Simulation summary

La3Ti2ScO9 (P4/mmm, no. 123)
functional: r2SCAN
remark: doubtful: it includes the strain energy of another functional's geometry
formation energy: -3.53 eV/atom

CsMnSe2O8 (C2, no. 5)
functional: r2SCAN
magnetic moment: 0.00 μB/atom

Si4GeCSn2 (Pm, no. 6)
functional: PBEsol
formation energy: 0.29 eV/atom

Sr2RuSnO6 (C2/m), -0.5% uniaxial strain along [100]
functional: PBEsol
density of states within about 0.2 eV of the Fermi level: 0.487 states/eV per atom
spin polarisation near the Fermi level: -99.17 %
largest spin moment on one atom: 1.371 μB
energy relative to the unstrained cell: 0.196 meV/atom
uniaxial stress, positive in tension: -0.897 GPa

Al2PN (P-4m2, no. 115), under 2 GPa
functional: PET-MAD-S 1.6 (machine-learned potential)
lowest optical phonon at the zone centre (negative if imaginary): 240.5 cm⁻¹

Li2AgBi (F-43m, no. 216), [001] axis strained uniaxially by +1%
functional: PBEsol
density of states within about 0.2 eV of the Fermi level: 0.069 states/eV per atom
energy relative to the unstrained cell: 0.049 meV/atom
uniaxial stress, positive in tension: 0.105 GPa

NaAgCr2F8 (Immm, no. 71)
functional: PET-OMat-S (machine-learned potential)
remark: without LO-TO splitting
highest zone-center phonon: 544 cm-1

Ba3SnNb2O9 (P-3m1)
functional: PBE
remark: doubtful
electron effective mass: 1.12 m_e

silver hydrogen difluoride (R-3m, no. 166)
functional: PBEsol
volume: 13.8 Å³/atom

dicobalt germanide (Pnma, no. 62)
functional: PBE
density of states within about 0.4 eV of the Fermi level: 1.018 states/eV per atom
spin polarisation near the Fermi level: -36.84 %

MoSSe (P6_3mc, no. 186), +0.75% biaxial strain parallel to (0001)
functional: PBE+D3(BJ)
static dielectric constant: 14.1

BeCd2HgTe4 (Pm, no. 6)
functional: PET-MAD-S 1.6 (machine-learned potential)
formation energy: -0.44 eV/atom

Pb2STe (R-3m), -0.5% biaxial strain in the (11-20) plane
functional: PET-OMAD-S (machine-learned potential)
energy relative to the unstrained cell: 0.381 meV/atom
mean in-plane stress, positive in tension: -0.419 GPa

MnZnOS (P3m1, no. 156)
functional: PBE
magnetic moment: 1.25 μB/atom

MoFeSn (P6_3/mmc, no. 194), -2% biaxial strain parallel to (0001)
functional: PBEsol
magnetic moment: 0.00 μB/atom

fcc platinum
functional: vdW-DF2
Poisson's ratio (Hill average): 0.415
longitudinal speed of sound in a polycrystal: 3.165 km/s
transverse speed of sound in a polycrystal: 1.208 km/s
elastic Debye temperature: 157.5 K
measured: Poisson's ratio 0.38 (polycrystal, 295 K), longitudinal speed of sound 4.08 km/s (polycrystal), transverse speed of sound 1730 m/s (293 K), Debye temperature 225 K (average value)